LiBiSe2 [R-3m] | DFT (r2SCAN) | formation enthalpy -0.82 eV per atom
Ca2Ru2O7 [Fd-3m], neutral oxygen monovacancy | DFT (r2SCAN) | ΔM_tot per vacancy 0.00 Bohr magnetons
Co4AlGe3 (01-12) [R3] | DFT (r2SCAN) | surface energy σ 1.56 J m⁻²
CoGaS3 [R3m] | r²SCAN+rVV10 | volume 17.7 Å3/atom
Y12ScMg45 [R-3m] | DFT (r2SCAN) | bulk modulus 44 GPa
Ca3SiO [P63/mmc] | hybrid DFT (HSE06) | volume 21.0 Å3/atom; vs measured: Ca3SiO (Pnma): volume = 20.98 Å³/atom (diffraction)
MnAlSi (100) [P4/nmm] | DFT (r2SCAN) | electron work function 4.73 eV
YPS4 [I41/acd] | derived from HSE06, and from the study of self-trapping (r²SCAN+rVV10, with the carrier's self-interaction removed), with any spin-orbit correction | calculated conduction band minimum relative to the small hole polaron level, with any spin-orbit correction to E_g 2.31 eV
TlDy2InSe4 [R-3m] | r²SCAN+rVV10 | volume 28.1 Å3/atom
Cs3Ta18W12Sn2Sb4 [C2/m] | r²SCAN+rVV10 | ρ 13.09 g/cm³ | signed distance to the hull of all other phases (positive above) 70 meV atom⁻¹ | E_coh per atom 7.09 eV per atom | density of states at the Fermi level 0.63 per eV per atom
CoNiB2 (210) [P21/m] | RPBE | E_ads(N) from RPBE -0.05 eV
CrAs (11-24) [P63/mmc] | DFT (r2SCAN) | surface energy σ 1.30 J m⁻²
BaPtGa (11-22) [P-6m2] | DFT (r2SCAN) | electron work function 2.78 eV
BeTe [P63mc] | DFT (r2SCAN) | ρ 5.01 g/cm³ | signed distance to the hull of all other phases (positive above) -463 meV atom⁻¹ | E_coh per atom 3.50 eV per atom; vs measured: BeTe (F-43m): cohesive energy = 661 kJ/mol (heats of formation); BeTe (zincblende, F-43m): density = 5.09 g/cm³ (calculated (X-ray) density)
MgB2C2 [Cmce] | DFT (PBEsol) | bulk modulus 161 GPa
AlHfTaN4 [P4122], (110) surface | DFT (r2SCAN) | surface energy σ 1.66 J m⁻²
La2Tl [Pnma] | DFT (r2SCAN) | total magnetic moment per atom 0.33 μB/atom
Mg2GeSeBrCl3 [P-3m1] | DFT (r2SCAN) | shear modulus G 10 GPa | Young's modulus E 24 GPa
HfTe [P4/nmm] | r²SCAN+D4 | ρ 10.08 g/cm³ | signed distance to the hull of all other phases (positive above) 19 meV atom⁻¹ | density of states at the Fermi level 0.54 per eV per atom
Cr2CN [P-6m2] | DFT (r2SCAN) | formation enthalpy -0.27 eV per atom
Be7Al2P2S4Cl6 [C222] | hybrid DFT (HSE06) | calculated minimum vertical gap between the valence and conduction bands 4.01 eV
Ga(OH)2F (11-1) [P21/c] | DFT (r2SCAN) | surface energy σ 0.71 J m⁻²
BiMg2VO6 [Cmcm] | hybrid DFT (HSE06) | calculated minimum vertical gap between the valence and conduction bands 4.68 eV | calculated band gap with SOC 4.35 eV
Ga3AsS3 [Cm] | r²SCAN+rVV10 | ρ 4.21 g/cm³ | signed distance to the hull of all other phases (positive above) 25 meV atom⁻¹ | E_coh per atom 3.74 eV per atom
MgCd2Se3 [Cmc21], carriers: holes | HSE06 with spin-orbit coupling where it matters, averaged at 300 K, over all directions | HSE06 mean hole effective mass m_h* 1.08 m_0
Zr30In5CBi18 [P-31m] | DFT (PBEsol) | shear modulus G 59 GPa | Young's modulus E 148 GPa
KPbF3 [Pnma] | hybrid DFT (HSE06) | volume 20.0 Å3/atom
Ca3SnO [P63/mmc] | hybrid DFT (HSE06) | volume 22.9 Å3/atom; vs measured: Ca3SnO (Pm-3m): volume = 22.59 Å³/atom (diffraction)
W4BeB4 [C2/m] | DFT (r2SCAN) | total magnetic moment per atom 0.00 μB/atom
Nb4CoGa [P4/mcc] | DFT (r2SCAN) | ρ 8.48 g/cm³ | signed distance to the hull of all other phases (positive above) 32 meV atom⁻¹ | E_coh per atom 5.75 eV per atom | density of states at the Fermi level 0.85 per eV per atom
Cs2BaSrBr6 [P21/c] | hybrid DFT (HSE06) | calculated minimum vertical gap between the valence and conduction bands 5.81 eV
PbF3 [P2/c] | HSE06+D3 | calculated energy gap 3.42 eV